Simulation summary

Compound & Space group & Case & experiment & Theory & Result \\
\hline
HfCo₂Bi & Fm3̄m & compare: mixture & - & LDA & volume in the local-density approximation 14.94 Å³ per atom; energy of formation ΔEf (DFT-LDA) -0.050 eV/atom; highest LDA on-site magnetic moment 0.00 μB \\
LiLuO2 & I41/amd & compare: structure & - & LDA & volume in the local-density approximation 11.28 Å³ per atom; energy of formation ΔEf (DFT-LDA) -3.238 eV/atom \\
HPC-bismuth sesquioxide & - & compare: structure & Bi2O3 (P-421c): volume = 16.91 Å³/atom (diffraction); Bi2O3 (P21/c): formation enthalpy = -573.2 kJ/mol & LDA & volume in the local-density approximation 14.44 Å³ per atom; energy of formation ΔEf (DFT-LDA) -1.429 eV/atom \\
Ba₂NiThO₆ & Fm3̄m & compare: mixture & - & LDA & volume in the local-density approximation 13.68 Å³ per atom; energy of formation ΔEf (DFT-LDA) -2.819 eV/atom \\
Sr₂ScO₃Cl & P4/nmm & compare: mixture & - & LDA & volume in the local-density approximation 15.78 Å³ per atom; energy of formation ΔEf (DFT-LDA) -3.374 eV/atom \\
AlSi4C4N & P3m1 & compare: mixture & - & LDA & volume in the local-density approximation 10.17 Å³ per atom; energy of formation ΔEf (DFT-LDA) -0.545 eV/atom \\
c-boron nitride & - & compare: structure & volume = 5.91 Å³/atom (diffraction), formation enthalpy = -266.1 kJ/mol (cubic (c-BN), 298 K) & LDA & volume in the local-density approximation 5.74 Å³ per atom; energy of formation ΔEf (DFT-LDA) -1.560 eV/atom \\